{"formula": "manganese nickel phosphide (MnNi₅P)", "sg": "P4/mmm", "xc": "AM05", "net moment [μB/atom]": 0.6}
{"formula": "Cd6S3Se2Te", "sg": "P-4m2", "xc": "PBEsol", "elastic constant C33 [GPa]": 64.72, "elastic constant C44 [GPa]": 21.84, "Poisson's ratio (Hill average)": 0.367, "longitudinal speed of sound in a polycrystal [km/s]": 3.746, "transverse speed of sound in a polycrystal [km/s]": 1.718, "elastic Debye temperature [K]": 191.5}
{"formula": "Hf-Ru-Cu compound Hf₂RuCu", "sg": "Fm3̄m", "case": "uniaxial strain ε = +0.8% along [110]", "xc": "MS-PBEl", "density of states within about 0.2 eV of the Fermi level [states/eV per atom]": 0.686, "mean Fermi velocity [10⁵ m/s]": 3.772}
{"formula": "NiPdZn2As2", "sg": "P-4m2", "xc": "HSEsol", "remark": "doubtful: the cell and its end members may not have kept one structure", "energy of mixing from NiZnAs and PdZnAs in the F-43m structure [meV/atom]": -9.472}
{"formula": "Mo₄GaGeC₂", "sg": "P6̄m2", "xc": "PET-OMat-S (machine-learned potential)", "lowest optical phonon at the zone centre (negative if imaginary) [cm⁻¹]": 75.92}
{"formula": "ZrTiSe3Te", "sg": "P3m1", "xc": "rVV10", "energy of formation [eV/atom]": -1.1}
{"formula": "cadmium telluride", "sg": "P4₂/mnm", "xc": "PBEsol", "remark": "doubtful", "static permittivity": 11, "experiment": "CdTe (F-43m): static permittivity 10.31 (0 K, low-frequency capacitance)"}
{"formula": "Hg2SiGeP4", "sg": "I-4", "xc": "PET-OMat-S (machine-learned potential)", "energy of formation [eV/atom]": 0.0}
{"formula": "tantalum niobium carbide (TaNbC)", "sg": "Fmmm", "xc": "optB88-vdW", "density of states within about 0.2 eV of the Fermi level [states/eV per atom]": 0.487}
{"formula": "Y₂Mn₃FeAl₄C₂", "sg": "Fmmm", "xc": "PET-OMat-S (machine-learned potential)", "bulk modulus [GPa]": 139}
{"formula": "cadmium metatantalate", "sg": "Imm2", "case": "cell parameters taken from ZnTa₂O₆", "xc": "r2SCAN", "remark": "without LO-TO splitting", "top optical phonon [cm-1]": 986}
{"formula": "Mg-Ta-Ti compound MgTa₂Ti", "sg": "P4/mmm", "xc": "HISS+SOC", "lowest optical phonon at the zone centre (negative if imaginary) [cm⁻¹]": 78.40}
{"formula": "Mg-La-Sc-Cd compound MgLaScCd", "sg": "F4̄3m", "case": "uniaxial strain ε = -1% along [100]", "xc": "r2SCAN", "remark": "without LO-TO splitting", "top optical phonon [cm-1]": 214}
{"formula": "CaSnS3", "sg": "Pnma", "xc": "r2SCAN", "remark": "without LO-TO splitting", "top optical phonon [cm-1]": 331}
{"formula": "silver potassium hydride (AgKH₂)", "sg": "R3m", "xc": "r2SCAN+D4", "remark": "without LO-TO splitting", "top optical phonon [cm-1]": 1051}
{"formula": "ScZrSi₂As₂", "sg": "P4mm", "xc": "optB86b-vdW", "volume [Å³/atom]": 18}
{"formula": "ordered Ge₀.₂₅Si₀.₇₅", "sg": "Cc", "case": "uniaxial strain ε = +3% along [100]", "xc": "GFN1-xTB (tight binding)", "volume [Å³/atom]": 21}
{"formula": "Ag-Al compound Ag₈Al", "sg": "I4/mmm", "case": "(110) plane strained biaxially by +3%, remaining dimensions unchanged", "xc": "SevenNet-l3i5 (machine-learned potential)", "energy relative to the unstrained cell [meV/atom]": 17.33, "mean in-plane stress, positive in tension [GPa]": 4.816}
{"formula": "WNbAs2P2", "sg": "Cm", "xc": "PBEsol", "volume [Å³/atom]": 16}
{"formula": "LaRu2SiAs", "sg": "I4mm", "case": "at 2 GPa", "xc": "HSE06", "lowest optical phonon at the zone centre (negative if imaginary) [cm⁻¹]": 125.4}
{"formula": "Lu2Cl3I3", "sg": "P-6", "xc": "r2SCAN", "remark": "doubtful", "mean electron mass [m_e]": 0.79}
{"formula": "Ti-Nb-Ni-Zn compound TiNbNi₂Zn₂", "sg": "P3̄m1", "xc": "HSE06", "elastic constant C33 [GPa]": 314.5, "elastic constant C44 [GPa]": 49.38, "Poisson's ratio (Hill average)": 0.309, "longitudinal speed of sound in a polycrystal [km/s]": 5.618, "transverse speed of sound in a polycrystal [km/s]": 2.954, "elastic Debye temperature [K]": 413.4}
{"formula": "CuGeSb", "sg": "P213", "xc": "r2SCAN", "density [g/cm³]": 7.290, "mean distance to the nearest neighbour [Å]": 2.536, "lattice constant a [Å]": 6.171, "mean distance from the Cu site to its 6 nearest neighbours [Å]": 2.557}
{"formula": "BaMgSF2", "sg": "P4mm", "xc": "PET-MAD-S 1.6 (machine-learned potential)", "volume [Å³/atom]": 18}